Computed values

With HSE06@PBE, we obtain for Bi2ZnK4 (C2221, no. 20) a calculated lowest direct bandgap of 0.939 eV.
With PET-OMat-S (machine-learned potential), we obtain for Pt3PdGe2Si2 (Pm) (at 8 GPa) a cell volume per atom of 15.3 Å3/atom.
Calculations on HfTi2CN2 (C2/m, no. 12) with BLYP (remark: doubtful: it includes the strain energy of another functional's geometry) yield an energy relative to the Imm2 ordering of -4.846 meV/atom.
With PBE+U, we obtain for V2YCs3O8 (P-3m1, no. 164) a ΔEf of -2.72 eV per atom.
With DFT (PBE), we obtain for V6GeSi (Pm-3) an a of 4.733 Å, a ρ_calc of 6.366 g cm⁻³, a nearest-neighbor distance averaged over all atoms of 2.389 Å, a distance from vanadium to the closest atom in its first coordination shell of 2.303 Å and a maximum distance from V to its first-shell neighbors of 2.898 Å.
With DFT (PBE), we obtain for PbSi7C8 (P3m1) (-3% uniaxial strain along [0001], other dimensions held) (remark: doubtful: the gap is so narrow that the bands may be crossed or inverted) a calculated Eg of 0.05 eV.
When BiKO2 (C2/c) is measured, the volume is 18.92 Å³/atom (diffraction). With DFT (PBE), we obtain for BiKO2 (R-3m, no. 166) a cell volume per atom of 17.9 Å3/atom.
Experimentally, AuO2F6 (P-1) has a = 4.935, b = 4.98, c = 5.013 Å (single crystal, 151 K, single-crystal X-ray diffraction, on the paper's own axes). With r²SCAN+D3(BJ), we obtain for α-AuO2F6 (-2% strain applied along the [100] axis) an a of 4.626 Å, a unit cell dimension b of 4.981 Å, a c-axis lattice parameter of 5.114 Å, a ρ_calc of 5.096 g cm⁻³, a nearest-neighbor distance averaged over all atoms of 1.751 Å and a distance from gold to the closest atom in its first coordination shell of 1.915 Å.
With LAK, we obtain for Rh3Si2 (P-3m1) a mean density of states in a window of roughly ±0.2 eV centred on EF of 0.244 states/eV per atom.
Calculations on a sheet of SnPbSSe (+0.75% biaxial strain in its plane) with PW91 yield a calculated Eg of 1.31 eV.
With DFT (PBEsol), we obtain for LaB6 (Pm-3m, no. 221) (strained +3% in shear between [110] and [001]) a mean density of states in a window of roughly ±0.2 eV centred on EF of 0.138 states/eV per atom.
Calculations on In4Te2SeS (P3m1, no. 156) (biaxially strained by -1.5% in the (0001) plane) with PET-MAD-S 1.6+D3(BJ) (machine-learned potential) yield a cell volume per atom of 30.8 Å3/atom.